cubic boron arsenide in F4̄3m, #216
functional: WC
theoretical direct gap Eg,dir: 3.310 eV
observed: smallest direct gap 4.12 eV (298 K, ellipsometry)

β-magnesium silicide
functional: HSE06@PBE
theoretical band gap: 0.60 eV
observed: band gap 0.77 eV (extrapolated to 0 K)